WC predicts that Ba2SbH (space group P4/nmm) has a calculated smallest direct gap of 0.588 eV.
HSE06+D3(BJ) predicts that rhombohedral InSbTe3 (space group R3m) (+4.5% shear deformation between [1-100] and [0001]) has a calculated smallest direct gap of 0.880 eV.
DFT-LDA predicts that tetragonal Ba4Sb2O (space group I4mm) has a volume of 34.2 Å³/atom. Experimentally, Ba4Sb2O (I4/mmm) has a volume of 33.55 Å³/atom (diffraction).
DFT (PBEsol) predicts that rhombohedral Sn3S (space group R-3c) has a volume of 25.3 Å³/atom.
HSE06 hybrid DFT gives InAl4P3N2 (space group R3m) a calculated band gap of 0.00 eV.
r2SCAN+rVV10 gives Mg4HgSe2Te3 (space group Imm2) a volume of 30.5 Å³/atom.
DFT (PBEsol) gives rhombohedral ordered SnS0.125Se0.375Te0.5 (space group R-3m) a volume of 28.0 Å³/atom.
GFN1-xTB (tight binding) gives rhombohedral In5Al2P4As3 (space group R3m) (+1.6% (0001) biaxial strain) an energy relative to the unstrained cell of 4.246 meV/atom and a mean in-plane stress, positive in tension of 1.665 GPa.
LDA (VWN) predicts that Mg2ZrN2 (space group P-3m1) (-1% uniaxial strain along [0001]) has a calculated band gap of 0.00 eV.
DFT (PBEsol) gives tetragonal HfCu2Si2 (space group I4/mmm) a density of states within about 0.2 eV of the Fermi level of 0.261 states/eV per atom, a shear modulus (Hill average) of 69.02 GPa, a Young's modulus (Hill average) of 181.2 GPa, an elastic constant C11 of 232.3 GPa, an elastic constant C12 of 121.2 GPa and an elastic constant C13 of 123.4 GPa.
HSE06 hybrid DFT gives trigonal Zr4V2CN5 (space group P3m1) a calculated band gap of 0.00 eV.
DFT (PBEsol) predicts that orthorhombic SrIn2O4 (space group Pnma) (+1.6% biaxial (001) strain at constant perpendicular cell length) (remark: without LO-TO splitting) has a top optical phonon of 569 cm-1.
r2SCAN meta-GGA gives trigonal AgLiZnTe2 (space group P3m1) a calculated smallest direct gap of 1.096 eV.
HSE06 hybrid DFT predicts that cubic CoNi7 (space group Fm-3m) has a net moment of 0.94 μB/atom.
r2SCAN meta-GGA gives tetragonal SrCd2PtPb (space group I4mm) a volume of 25.8 Å³/atom.
HSE06 hybrid DFT gives tetragonal Au2In (space group I4/mmm) a calculated band gap of 0.00 eV.